Computed values

## IrNi3Si8 (R-3m, rhombohedral)
GFN1-xTB (tight binding) results
V/N: 15.3 A^3/atom

## Pb4S5Se2Sn3 (R3m, rhombohedral), under biaxial strain of -1% in the (0001) plane
PBE results
lattice parameter a: 4.200 angstrom
unit cell dimension c: 73.48 angstrom
volumetric mass density: 6.671 g/cm3
nearest-neighbor distance averaged over all atoms: 2.967 angstrom
distance from sulfur to the closest atom in its first coordination shell: 2.928 angstrom
longest S–neighbour distance in the first coordination sphere: 3.003 angstrom

## 2H AlCu3 martensite, (001) plane strained biaxially by -3%, remaining dimensions unchanged
LDA results
density of states within about 0.2 eV of the Fermi energy: 0.289 states/eV per atom

## MgMnO2 (I41/amd)
PBE+U results
V/N: 10.5 A^3/atom

## ferroelectric LiNbO3 (R3c)
PET-OMat-S+D3(BJ) (machine-learned potential) results
V/N: 10.7 A^3/atom
experimental value: volume = 10.62 Å³/atom (diffraction)

## AlCo2O4 (Imma, orthorhombic)
PBEsol results
remark: not the ground state; doubtful
V/N: 9.2 A^3/atom

## Cl6Cs2CuGa (Fm-3m, cubic)
SevenNet-0 (machine-learned potential) results
V/N: 26.0 A^3/atom

## MgZnO2 (Pmmn), +2% biaxial strain in the (010) plane, other dimensions held
PBEsol results
elastic strain energy: 8.294 meV per atom
average in-plane stress (tensile positive): 6.953 GPa

## ordered CoNiSi0.5Ge0.5 (Pm, monoclinic), +0.75% uniaxial deformation along [001]
PBEsol results
lattice parameter a: 4.935 angstrom
lattice parameter b: 3.698 angstrom
unit cell dimension c: 7.149 angstrom
volumetric mass density: 8.554 g/cm3
nearest-neighbor distance averaged over all atoms: 2.307 angstrom
distance from cobalt to the closest atom in its first coordination shell: 2.245 angstrom

## Al2Ga2O8Sn (C2/m, monoclinic), under biaxial strain of +1% in the (100) plane
PBEsol results
remark: doubtful
directionally averaged hole effective mass (harmonic mean): 3.042 m₀

## ScSe2Tl (R-3m, rhombohedral), -2.4% uniaxial deformation along [0001]
PBEsol results
remark: without LO-TO splitting
highest-frequency Γ mode without LO–TO splitting: 261 cm⁻¹

## Li2TaNbS6 (R3)
PBE results
directionally averaged hole effective mass (harmonic mean): 0.732 m₀

## Li2TaTi (Pmm2, orthorhombic)
PBE results
density of states within about 0.2 eV of the Fermi energy: 0.717 states/eV per atom
average electron speed at the Fermi level: 3.936 10⁵ m/s

## O10Ta3V (Pm, monoclinic)
MACE-MPA-0+D3(BJ) (machine-learned potential) results
remark: without LO-TO splitting
highest-frequency Γ mode without LO–TO splitting: 865 cm⁻¹

## FNiPSn (P4/mmm, tetragonal)
PBEsol results
polycrystalline longitudinal sound velocity: 4.574 km/s
transverse elastic wave velocity in the polycrystal: 2.199 km/s
θ_D from elastic constants: 289.5 K

## Mn4V2O9 (P-3c1)
PBE+U results
lattice parameter a: 5.256 angstrom
unit cell dimension c: 14.04 angstrom

## tetragonal hafnium dioxide, -2% uniaxial deformation along [001]
HSE06@PBE results
calculated smallest valence-to-conduction band gap at the same k-point: 6.379 eV
experimental value: unstrained HfO2 (monoclinic, P21/c): smallest direct gap = 5.61 eV (powder, 300 K, diffuse reflectance)

## ordered YSc0.5In0.5N2 (P4mm, tetragonal)
LDA results
remark: doubtful: the gap is so narrow that the bands may be inverted
directionally averaged hole effective mass (harmonic mean): 0.355 m₀

## Ni (Fm-3m)
MS2 results
V/N: 10.4 A^3/atom
experimental value: volume = 10.94 Å³/atom (293 K, diffraction)

## O6PbSr2Zr (Pmm2, orthorhombic)
PBE results
remark: doubtful
directionally averaged hole effective mass (harmonic mean): 2.362 m₀

## strontium zirconium oxide (R3m, rhombohedral)
WC results
conduction-band effective mass: 0.60 m₀

## IrKLaO4 (I4mm, tetragonal), under biaxial strain of -0.75% in the (110) plane
SevenNet-l3i5 (machine-learned potential) results
elastic strain energy: 0.953 meV per atom
average in-plane stress (tensile positive): -1.450 GPa

## AlN5Sc3Y (R3m, rhombohedral)
PET-MAD-S 1.6 (machine-learned potential) results
elastic modulus C44: 143.2 GPa

## ordered Sc0.5In0.5N (R-3m, rhombohedral), -3% uniaxial deformation along [0001]
MACE-MPA-0 (machine-learned potential) results
lowest zone-center optical phonon frequency (negative if imaginary): 106.6 cm⁻¹